Simulation summary

With PBE, we obtain for Heusler Ni2MnSn [Fm-3m] (-2.25% biaxial strain in the (111) plane, other dimensions held) an average DOS within approximately ±0.2 eV of the Fermi level of 0.622 states/eV per atom, an average vF of 4.575 10⁵ m/s, a spin polarisation of the electronic states near the Fermi level of -29.84 % and a highest spin magnetic moment among all atomic sites of 3.747 Bohr magnetons.
Calculations on orthorhombic PtSi [Pnma, #62] (under biaxial strain of +2.4% in the (001) plane) with PBE yield an average DOS within approximately ±0.2 eV of the Fermi level of 0.241 states/eV per atom, a ΔE vs. the undeformed cell of 13.12 meV per atom and a mean biaxial stress (tension positive) of 5.526 GPa.
Calculations on B20 NiSi (under biaxial strain of +1.6% in the (001) plane) with LDA yield an average DOS within approximately ±0.2 eV of the Fermi level of 0.331 states/eV per atom, a ΔE vs. the undeformed cell of 1.907 meV per atom and a mean biaxial stress (tension positive) of 1.651 GPa.
With PBEsol+D3(BJ), we obtain for Hg2AsI [R3m, #160] an average DOS within approximately ±0.2 eV of the Fermi level of 0.093 states/eV per atom.
Calculations on TiNbCN [P4/mmm] with MS2 yield an average DOS within approximately ±0.2 eV of the Fermi level of 0.378 states/eV per atom and an average vF of 7.275 10⁵ m/s.
With PBE, we obtain for ordered Au3Sn0.5Ge0.5 [Pmm2, #25] (under biaxial strain of -2.4% in the (001) plane) an average DOS within approximately ±0.2 eV of the Fermi level of 0.311 states/eV per atom, a ΔE vs. the undeformed cell of 4.988 meV per atom and a mean biaxial stress (tension positive) of -1.599 GPa.
Calculations on AlNbZr2H6 [Amm2] (at 1.5 GPa) with PBE yield an average DOS within approximately ±0.2 eV of the Fermi level of 0.298 states/eV per atom.
Calculations on Hg2AsBr [P3m1] with r2SCAN yield an average DOS within approximately ±0.2 eV of the Fermi level of 0.134 states/eV per atom.
With PBEsol, we obtain for KCuVN2 [P-4m2, #115] an average DOS within approximately ±0.2 eV of the Fermi level of 0.396 states/eV per atom, a spin polarisation of the electronic states near the Fermi level of 37.68 % and a highest spin magnetic moment among all atomic sites of 0.654 Bohr magnetons.
With PBEsol, we obtain for TiW2 [P-3m1, #164] an average DOS within approximately ±0.2 eV of the Fermi level of 1.044 states/eV per atom, an average vF of 3.790 10⁵ m/s, an intraband plasma frequency ωp (isotropic average) of 6.078 eV, a free-carrier plasma energy in the ab plane of 6.183 eV, an intraband plasma energy for polarisation parallel to the c axis of 5.863 eV and a direction-averaged resistivity scaling figure of merit (ρ0λ) of 6.671 10⁻¹⁶ Ω m².
With PBE, we obtain for Ta2PdS6 [C2/m, #12] an average DOS within approximately ±0.2 eV of the Fermi level of 0.133 states/eV per atom.
Experimentally, unstrained CoPd (alloy, Fm-3m) has an ordered moment of 2 μB (for Co, neutron diffuse scattering). With PBE, we obtain for CoPd [P3m1, #156] (-1.2% axial strain in the [0001] direction) an average DOS within approximately ±0.2 eV of the Fermi level of 1.022 states/eV per atom, a spin polarisation of the electronic states near the Fermi level of -70.58 %, a highest spin magnetic moment among all atomic sites of 2.042 Bohr magnetons, a ΔE vs. the undeformed cell of 1.421 meV per atom and a longitudinal stress in uniaxial tension (+) or compression (−) of -3.007 GPa.